Experiment gives Li3BN2 (P42/mnm) a volume of 9.45 Å³/atom (diffraction). Within r²SCAN, gamma-lithium boron nitride is found to have a volume of 9.2 Å³ per atom.
Within r²SCAN, orthorhombic SrMg5Sn2 (Immm, orthorhombic) is found to have a volume of 26.5 Å³ per atom.
Within r²SCAN, orthorhombic Zn2TiON2 (Cmc21, orthorhombic) is found to have a magnetic moment of 0.00 μB per atom.
orthorhombic YPd4Au3 (Pmma, orthorhombic) was studied in revTPSS, where its formation energy equals -0.46 eV per atom.
monoclinic ordered Cd0.5Zn0.5Te0.25Se0.75 (C2, monoclinic) was studied in G0W0 with spin-orbit coupling, where its theoretical band gap equals 1.84 eV.
Ba2Ru2O7 (Ima2) was studied in r²SCAN, where its formation energy equals -1.86 eV per atom.
Within r2SCAN+rVV10, the (001) surface of MgRuSn4 (I4/mcm) is found to have a surface energy of 0.95 J/m².
The (101) face of tetragonal Fe3Au (P4/mmm, tetragonal) was studied in r²SCAN, where its surface energy equals 1.75 J/m².
Within r²SCAN, trigonal TiV2 (P-3m1, trigonal) is found to have a volume of 15.1 Å³ per atom.
tetragonal ordered Mg0.5Hg0.5SiP2 (I-4, tetragonal) was studied in r²SCAN, where its bulk modulus equals 82 GPa.
Within r2SCAN+rVV10, the (120) face of orthorhombic SbF3 (antimony trifluoride) (Ama2, orthorhombic) is found to have a surface energy of 0.37 J/m².
Within r²SCAN, the (130) face of orthorhombic Ti2TaSn (Cmcm, orthorhombic) is found to have a work function of 4.01 eV.
Within r²SCAN, MoPt2-type VPt2 (Immm) is found to have a density of 16.78 g/cm³, an energy above competing phases of -40 meV/atom, a cohesive energy of 5.96 eV/atom and a states at Fermi level of 0.55 per eV per atom.
In experiments on Hg3Te2Br2 (I213), the volume is 31.01 Å³/atom (diffraction). cubic Hg3Te2Br2 (I213, cubic) was studied in r2SCAN+rVV10, where its volume equals 31.3 Å³ per atom.
tetragonal Rb2CaCl4 (I4/mmm, tetragonal) was studied in r2SCAN+rVV10, where its volume equals 32.6 Å³ per atom.
Within r²SCAN, orthorhombic Fe3Zn5 (Cmmm, orthorhombic) is found to have a volume of 12.8 Å³ per atom.
Within r²SCAN, the (111) face of cubic Fe3In3Sn4 (Im-3m, cubic) is found to have a surface energy of 0.73 J/m².
The (01-12) face of rhombohedral MnPt2Al4 (R-3m, rhombohedral) was studied in r²SCAN, where its surface energy equals 1.43 J/m².
In the lab, Ba2S3 (I41md) shows a density of 4.13 g/cm³ (single crystal, X-ray density, X-ray diffraction). tetragonal Ba2S3 (I41md, tetragonal) was studied in r2SCAN+rVV10, where its density equals 4.33 g/cm³, its energy above competing phases equals 39 meV/atom and its cohesive energy equals 4.69 eV/atom.
Sb2TeS2 (C2/m) was studied in G0W0 with spin-orbit coupling, where its theoretical band gap equals 0.75 eV.
Within the RPA on formation and cohesion (on r2SCAN's orbitals), Ti6O2N (P-31m) (remark: from hcp Ti) is found to have a formation energy by the RPA of -1.69 eV per atom.
BaCa2MgSi2O8 (P-3) was studied in HSE, where its theoretical least direct gap equals 7.06 eV and its theoretical band gap with spin-orbit coupling equals 6.93 eV.
orthorhombic Rb7NbAs4 (Pmn21, orthorhombic) was studied in r2SCAN+rVV10, where its magnetic moment equals 0.00 μB per atom.
Within r²SCAN, the (01-12) surface of CdCN2 (R-3m) is found to have an ionization energy of 5.01 eV.
The (001) face of orthorhombic Cs2Li3GaO4 (Ibam, orthorhombic) was studied in r²SCAN, where its surface energy equals 0.27 J/m².
Rb2Te2 (Pbam) was studied in diffusion Monte Carlo on cohesion (with LDA's fixed nodes, against r2SCAN+rVV10), where its correction by diffusion Monte Carlo to the cohesive energy equals -0.03 eV per atom.
orthorhombic Sr3MnTiO7 (Cmcm, orthorhombic) was studied in HSE, where its theoretical band gap equals 3.14 eV.
tetragonal MnAl2Te4 (I-42m, tetragonal) was studied in the RPA on the spins' coupling (on r2SCAN+U's orbitals) (remark: too small to rank the orders), where its lead of parallel spins by the RPA equals -2 meV per magnetic atom.
cubic perovskite potassium trichlorostannate was studied in r2SCAN+rVV10, where its formation energy equals -1.56 eV per atom.
As measured, Nb3B2 (P4/mbm) has a work function of 3.37 eV (298 K). The (100) face of tetragonal Nb3B2 (P4/mbm, tetragonal) was studied in r²SCAN, where its work function equals 3.84 eV.
orthorhombic Lu2Se2S (Fddd, orthorhombic) was studied in G0W0 with spin-orbit coupling, where its theoretical band gap equals 2.52 eV.
monoclinic Ge2Se3 (P21/c, monoclinic) (start: HSE06) was studied in derived from G0W0 from HSE06, where its widening of HSE06's gap by G0W0 equals 0.33 eV.